Computed values

Compound  Space group  System  Theory  Remark  Result  expt.
hexagonal ordered Si0.5Ge0.5  P-6m2  (0001) in-plane biaxial strain of +0.8%  DFT (r2SCAN)  -  unit-cell parameter a 3.938 Å; lattice constant c 6.442 Å; calculated density 3.866 g cm⁻³; average distance from each atom to its closest neighbor 2.390 Å; minimum distance from Ge to its nearest neighbors 2.411 Å; largest Ge–ligand distance in the first coordination shell 2.470 Å  -
monoclinic K2S2O4ClF  Pm  -1% strain applied along the [100] axis  DFT (r2SCAN)  doubtful  harmonic average of the effective mass of holes over crystal directions 0.611 m_e  -
cubic Li2AuGa  F-43m  -  r²SCAN+rVV10  -  volume 14.5 Å3/atom  volume = 14.81 Å³/atom (diffraction)
cubic WCl6 (tungsten hexachloride)  Im-3m  +1% (001) biaxial strain, out-of-plane dimension fixed  DFT-LDA  -  strain energy per atom -0.324 meV/atom; mean in-plane stress (negative in compression) 0.312 GPa  -
double perovskite strontium magnesium tungstate  I4/m  at 10 GPa  PET-MAD-S 1.6 (machine-learned potential)  -  volume 11.6 Å3/atom  -
cubic LiAg2Al  Fm-3m  -  LDA (VWN)  -  D(E) averaged from about 0.2 eV below to about 0.2 eV above EF 0.269 states/eV per atom; average Fermi velocity 12.20 10⁵ m/s  -
tetragonal NbZrCN  P4/mmm  at 12 GPa  DFT (PBEsol)  -  calculated energy band gap 0.00 eV  -
NbVO4  Cmmm  -  vdW-DF2  -  magnetic moment per atom 0.33 Bohr magnetons per atom  -
trigonal ordered Mg0.5Zn0.5O  P3m1  +0.8% strain applied along the [0001] axis  MACE-MPA-0 (machine-learned potential)  -  strain energy per atom 0.301 meV/atom; applied uniaxial stress (σ > 0 for tension) 0.993 GPa  -
monoclinic Ga2Sb2S3Te3  Cm  -  PET-OMat-S+D3(BJ) (machine-learned potential)  -  lowest Γ-point phonon frequency excluding acoustic modes (imaginary reported as negative) 23.90 cm^-1  -
orthorhombic FeNiH4  Cmmm  -  DFT (r2SCAN)  -  volume 6.7 Å3/atom  -
orthorhombic BaSrHfSnO6  Pmmm  -0.8% strain applied along the [010] axis  PET-OMAD-S (machine-learned potential)  -  strain energy per atom 0.664 meV/atom; applied uniaxial stress (σ > 0 for tension) -1.909 GPa  -
tetragonal ordered Zr0.5Ti0.5Se2  P-4m2  -  WC  doubtful: the gap is so narrow that the bands may be crossed or inverted  calculated minimum direct band gap 0.093 eV  -
hexagonal InGaO3  -  (0001) in-plane biaxial strain of +2%  DFT (PBEsol)  -  lowest Γ-point phonon frequency excluding acoustic modes (imaginary reported as negative) 84.37 cm^-1; direction-averaged optical dielectric constant 4.662; orientationally averaged refractive index in the long-wavelength limit 2.159  -
spinel silicon nitride  -  -  DFT-LDA  -  energy relative to the I-43d phase -24.64 meV/atom  -
orthorhombic PbAs2S4  Pnma  (010) in-plane biaxial strain of -0.75%  DFT (PBE)  -  unit-cell parameter a 9.396 Å; b 3.765 Å; lattice constant c 18.39 Å; calculated density 4.953 g cm⁻³; average distance from each atom to its closest neighbor 2.431 Å; minimum distance from S to its nearest neighbors 2.285 Å  PbAs2S4 (Pnma): a = 7.89, b = 4.19, c = 19.62 Å (diffraction, on the paper's own axes); unstrained PbAs2S4 (sartorite, P21/c): density = 5.05 g/cm³ (measured specific gravity)